{"compound": "monoclinic Hf₂ZrCrC₄", "space_group": "C2/m, No. 12", "method": "vdW-DF-C09", "D(E) averaged from about 0.2 eV below to about 0.2 eV above EF [states/eV per atom]": 0.358, "electron spin polarization in an energy window around EF [%]": 48.37, "maximum atom-resolved spin moment [μ_B]": 1.786}
{"compound": "PtAl2", "space_group": "P4/mmm", "experiment": "PtAl2 (Fm-3m): volume = 17.20 Å³/atom (diffraction)", "method": "PBEsol", "V/N [Å³/atom]": 17.5}
{"compound": "monoclinic PdNiSi₂", "space_group": "P2₁/m, No. 11", "method": "PBEsol", "V/N [Å³/atom]": 13.2}
{"compound": "rhombohedral Pb₂Si₃C₃Sn₂", "space_group": "R3m, No. 160", "method": "LDA", "E_form [eV per atom]": 0.34}
{"compound": "trigonal ordered AlAs₀.₅P₀.₅", "space_group": "P3m1, No. 156", "system": "(101̄0)-plane biaxial strain: -1.5%", "method": "GLLB-SC", "calculated lowest direct bandgap [eV]": 3.056}
{"compound": "hexagonal Be₃In", "space_group": "P6̄m2, No. 187", "method": "PBEsol", "ρ_calc [g/cm^3]": 4.449, "average nearest-neighbour interatomic distance [Å]": 2.380, "lattice parameter a [Å]": 2.833, "c-axis length [Å]": 7.618, "mean distance d_avg of the 12 nearest atoms from the In site [Å]": 2.821}
{"compound": "cubic pyrochlore calcium pyrotantalate", "experiment": "volume = 12.67 Å³/atom (diffraction)", "method": "revTPSS", "V/N [Å³/atom]": 13.1}
{"compound": "1T'-tantalum ditelluride", "experiment": "a = 14.76, b = 3.63, c = 9.32 Å (X-ray diffraction at room temperature, on the paper's own axes), density = 9.4 g/cm³", "method": "PBE+D3(BJ)", "lattice parameter a [Å]": 14.50, "b lattice parameter [Å]": 3.605, "c-axis length [Å]": 9.248, "ρ_calc [g/cm^3]": 9.572, "average nearest-neighbour interatomic distance [Å]": 2.739, "angle between the a and c axes of the conventional cell [deg]": 110.1}
{"compound": "tetragonal MnFePd₆", "space_group": "P4/mmm, No. 123", "system": "at the lattice parameters of MnFeNi₆", "method": "vdW-DF", "net spin moment [μ_B/atom]": 1.01}
{"compound": "C54-titanium disilicide", "experiment": "volume = 14.14 Å³/atom (diffraction)", "method": "r²SCAN", "V/N [Å³/atom]": 14.0}
{"compound": "rhombohedral LiMg₂Mn₃O₈", "space_group": "R3m, No. 160", "method": "r²SCAN", "D(E) averaged from about 0.4 eV below to about 0.4 eV above EF [states/eV per atom]": 0.219, "electron spin polarization in an energy window around EF [%]": -54.93, "maximum atom-resolved spin moment [μ_B]": 2.543}
{"compound": "tetragonal Al₃PAs₂", "space_group": "I4̄m2, No. 119", "method": "PBEsol", "lattice parameter a [Å]": 3.968, "c-axis length [Å]": 16.82, "ρ_calc [g/cm^3]": 3.282, "average nearest-neighbour interatomic distance [Å]": 2.420}
{"compound": "rock-salt RbBr", "space_group": "Fm-3m", "experiment": "band gap = 7.7 eV (single crystal)", "method": "PBE0", "calculated lowest direct bandgap [eV]": 6.165}
{"compound": "tetragonal Ga₂NP", "space_group": "P4̄m2, No. 115", "system": "-3.6% [100] uniaxial strain", "method": "optB88-vdW", "V/N [Å³/atom]": 15.6}
{"compound": "orthorhombic ordered In₂.₅Al₀.₅As₂N", "space_group": "Pmm2, No. 25", "method": "PBEsol", "E_form [eV per atom]": -0.10}
{"compound": "CoBr2", "system": "sheet, -1.5% biaxial strain in its plane", "method": "HSE06", "electron affinity χ [eV]": 3.82}